Calculated properties

When the (11-20) surface of TiMoC (P3m1) (7.5 Å film) is calculated with r2SCAN+rVV10 (remark: doubtful: it includes the strain energy of another functional's geometry), the surface energy σ is 3.5 J m-2.

When VNbO5 (P2/m) is calculated with DFT (PBE), the electron effective mass is 1.21 m0.

When the (100) surface of beta-GaAlO3 (C2/m) (6.0 Å film) is calculated with DFT-LDA, the CBM depth below vacuum is 4.6 eV.

When orthorhombic GaAgSeS (I2$_{1}$2$_{1}$2$_{1}$) is calculated with DFT (PBEsol), the average volume per atom is 22 Å³ per atom.

We ran DFT (PBE) on Ge substituting for P in AlPO4 (I-4) (1 in 5) and found that its total spin moment m$_{s}$ of the cell is 1 μB and its largest on-site spin moment is 0.152 μB.

We ran DFT (PBE) on rhombohedral MnEuO$_{2}$ (11-20) (R-3m) (3.4 Å thick layer) (remark: not the ground state) and found that its largest on-site spin moment is 6.547 μB.

We ran MACE-MPA-0 (machine-learned potential) on monoclinic AlTaO$_{4}$ (aluminum tantalate) (C2/m) and found that its average volume per atom is 12 Å³ per atom. In experiments on AlTaO4 (C2/m), the volume is 11.73 Å³/atom (diffraction).

When monoclinic SnGe$_{2}$Te$_{3}$ (0 1 0) (Cm) (6.5 Å thick layer) is calculated with TPSS, the valence band maximum below the vacuum level is 4.8 eV.

When monoclinic Pb$_{7}$S$_{6}$Se (1 0 0) (C2/m) (8.6 Å thick layer) is calculated with DFT (r2SCAN), the mean distance to the closest neighbouring atom is 2.726 Å, the film thickness measured between the outermost atomic centers is 6.889 Å and the shortest interatomic distance is 2.644 Å.

We ran DFT (PBE) on orthorhombic ordered Mg$_{0.2}$Cd$_{0.8}$Te (1 0 0) (Imm2) (9.3 Å thick layer) and found that its mean distance to the closest neighbouring atom is 2.805 Å, its film thickness measured between the outermost atomic centers is 7.536 Å and its shortest interatomic distance is 2.768 Å.

When hexagonal Cd$_{2}$Th (11-20) (P6/mmm) (12.6 Å thick layer) is calculated with DFT (PBEsol) (remark: doubtful), the N(E) within ~0.2 eV of E$_{F}$ is 0.977 states/eV per atom.

We ran DFT-LDA on monoclinic ordered Ta$_{0.5}$Nb$_{0.5}$W (0 0 1) (C2/c) (6.9 Å thick layer) (remark: doubtful: it includes the strain energy of another functional's geometry) and found that its surface energy σ is 3.4 J m-2.